Simulation summary

Ba₃Mg₂Cu₂Sb₄ (P-3m1), P_Sb (4-fold site), on 1 of 16 sublattice sites by DFT-r2SCAN → a 4.658 Å, cell parameter along the c axis 17.69 Å, ⟨d⟩ from the doped site to its 4 NNs 2.659 Å, per-atom volume change ΔV/V0 -1.330 %
Ni₂SiO₄ (Fd-3m), C_O, 12.5% C doping by DFT-r2SCAN → a 8.062 Å, ⟨dNN⟩ at the dopant site 1.896 Å, per-atom volume change ΔV/V0 0.731 %
Mo₃VSe₈ (P-6m2) by r²SCAN+rVV10 → a 3.315 Å, cell parameter along the c axis 26.05 Å
Sc₉Hf₆AsN₁₁ (Cm) by DFT-r2SCAN → a 10.72 Å, b 9.850 Å, cell parameter along the c axis 7.987 Å
Mg₄CdZnS₆ (P2/m) by DFT-r2SCAN → a 6.415 Å, b 3.698 Å, cell parameter along the c axis 9.045 Å
Sc₄AgZn₂In (R-3m), Al_Zn, on 1 of 8 sublattice sites by DFT-r2SCAN → a 4.833 Å, cell parameter along the c axis 23.69 Å, ⟨d⟩ from the doped site to its 14 NNs 3.159 Å, per-atom volume change ΔV/V0 0.272 %
ZnN₂H₄Te (P2₁) by DFT-HSE06 → a 4.222 Å, b 6.984 Å, cell parameter along the c axis 7.654 Å [lab value: a = 4.222, b = 6.906, c = 7.303 Å (powder, X-ray diffraction, on the paper's own axes)]
Pd₃S (Cmcm), Bi_Pd (9-fold site), on 1 of 24 sublattice sites by DFT-r2SCAN → a 7.557 Å, b 5.397 Å, cell parameter along the c axis 6.341 Å, ⟨d⟩ from the doped site to its 2 NNs 2.750 Å, per-atom volume change ΔV/V0 2.421 %
Pt₅Ag₆ (Cm), Al_Pt (next to 8 Ag and 4 Pt), on 1 of 15 sublattice sites by DFT-r2SCAN → a 14.69 Å, b 2.787 Å, cell parameter along the c axis 8.706 Å, ⟨d⟩ from the doped site to its 12 NNs 2.828 Å, per-atom volume change ΔV/V0 -0.039 %
Ba₂TaNbO₆ (Fm-3m) by DFT-r2SCAN → a 8.199 Å, density 7.766 g/cc, mean nearest-neighbour distance 2.209 Å, Ba–neighbour distance averaged over the 12 closest atoms 2.899 Å
CaAl₂O₄ (P2₁/m), Re_Al (site 1 of 2), on 1 of 8 sublattice sites by DFT-r2SCAN → a 5.669 Å, b 3.800 Å, cell parameter along the c axis 7.062 Å, ⟨d⟩ from the doped site to its 6 NNs 2.072 Å, per-atom volume change ΔV/V0 3.062 %
La₂Ag₂Al₃ (C2/m), Ni_Al (5-fold site), on 1 of 12 sublattice sites by DFT-r2SCAN → a 10.96 Å, b 4.591 Å, cell parameter along the c axis 6.858 Å, ⟨d⟩ from the doped site to its 5 NNs 2.722 Å, per-atom volume change ΔV/V0 -1.156 %
In₆P₅As (Pm) by DFT-r2SCAN → a 7.276 Å, b 4.201 Å, cell parameter along the c axis 10.28 Å
β-Nb2C (P-31m), Ag substituting for Nb, 1 in 18 by DFT-r2SCAN → a 5.427 Å, cell parameter along the c axis 4.956 Å, ⟨d⟩ from the doped site to its 3 NNs 2.305 Å, per-atom volume change ΔV/V0 0.135 %
Sc₃AlO (Pmmm) by DFT-r2SCAN → a 3.269 Å, b 4.255 Å, cell parameter along the c axis 6.162 Å, density 3.446 g/cc, mean nearest-neighbour distance 2.365 Å, Al–neighbour distance averaged over the 16 closest atoms 3.277 Å
PdPtGe (P6₃mc) by DFT-r2SCAN → a 4.090 Å, cell parameter along the c axis 6.619 Å
LaTiO₃ (R-3c), N_O, on 1 of 18 sublattice sites by DFT-r2SCAN → a 5.573 Å, cell parameter along the c axis 13.59 Å, ⟨d⟩ from the doped site to its 2 NNs 1.949 Å, per-atom volume change ΔV/V0 -0.095 %
NbMoSn₄ (I4/mcm) by DFT-r2SCAN → a 6.833 Å, cell parameter along the c axis 11.22 Å
W₄MoC₅ (P-6m2), O_C (site 1 of 3), 5% O doping by DFT-r2SCAN → a 2.912 Å, cell parameter along the c axis 14.17 Å, ⟨d⟩ from the doped site to its 6 NNs 2.232 Å, per-atom volume change ΔV/V0 0.050 %
CuSnSb₂ (I-42d) by DFT-PBEsol → a 6.145 Å, cell parameter along the c axis 12.28 Å
FeCo₄Pt₅ (Pmmm) by DFT-r2SCAN → a 2.692 Å, b 3.719 Å, cell parameter along the c axis 13.46 Å
TaMoS₂Se₂, sheet by DFT-r2SCAN → a 3.342 Å, b 5.796 Å, z_max − z_min of the atomic positions 3.204 Å
Hf₄CoBi₂ (C2/c), Ru_Co, on 1 of 4 sublattice sites by DFT-r2SCAN → a 12.19 Å, b 11.02 Å, cell parameter along the c axis 5.209 Å, ⟨d⟩ from the doped site to its 10 NNs 2.702 Å, per-atom volume change ΔV/V0 1.137 %
LaAg₂Sn₂ (P4/nmm) by DFT-r2SCAN → a 4.625 Å, cell parameter along the c axis 11.55 Å